Simulation summary

CN4Nb5 (#166), external pressure of 6 GPa / r2SCAN meta-GGA / cell parameter a: 3.117 Å / lattice constant c: 38.03 Å / volumetric mass density: 8.290 g/cm3 / average nearest-neighbor distance: 2.184 Å / shortest C nearest-neighbour distance: 2.166 Å / d_max from C to its first coordination shell: 2.166 Å
AsBiClCu (#156) / PBE+D3(BJ) / cell parameter a: 3.885 Å / lattice constant c: 8.173 Å / volumetric mass density: 5.953 g/cm3 / average nearest-neighbor distance: 2.445 Å
CaV2O6 (C2/m), at 1.5 GPa / GGA-PBE / cell parameter a: 10.11 Å / lattice constant b: 3.652 Å / lattice constant c: 7.189 Å / volumetric mass density: 3.067 g/cm3 / average nearest-neighbor distance: 1.788 Å / shortest Ca nearest-neighbour distance: 2.330 Å [measured: CaV2O6 (C2/m): a = 10.063, b = 3.674, c = 7.04 Å (powder, synchrotron X-ray diffraction, on the paper's own axes)]
B7MnPr2Tb (#63) / GGA-PBE / cell parameter a: 3.525 Å / lattice constant b: 16.49 Å / lattice constant c: 9.436 Å